{"compound": "CuZr2Hf(110) surface", "space_group": "P4/mmm, No. 123", "system": "6.7 Å film", "method": "optB88-vdW", "calculated electronic band gap [eV]": 0.00}
{"compound": "SnO", "space_group": "Pca21, No. 29", "system": "2D form, 2 layers", "observed": "SnO (P4/nmm): optical gap = 4.2 eV (nanostructure, 1 layer, electron energy-loss onset)", "method": "HISS", "calculated electronic band gap [eV]": 3.18}
{"compound": "NiS2", "system": "film with its surfaces parallel to the (100) planes, about 9 Å thick, with Te for the outermost S", "method": "HISS", "calculated electronic band gap [eV]": 0.00}
{"compound": "Ti3MoCo2", "system": "(101) film, about 9 Å thick ({310} on the underlying cubic axes)", "method": "r2SCAN", "calculated electronic band gap [eV]": 0.00}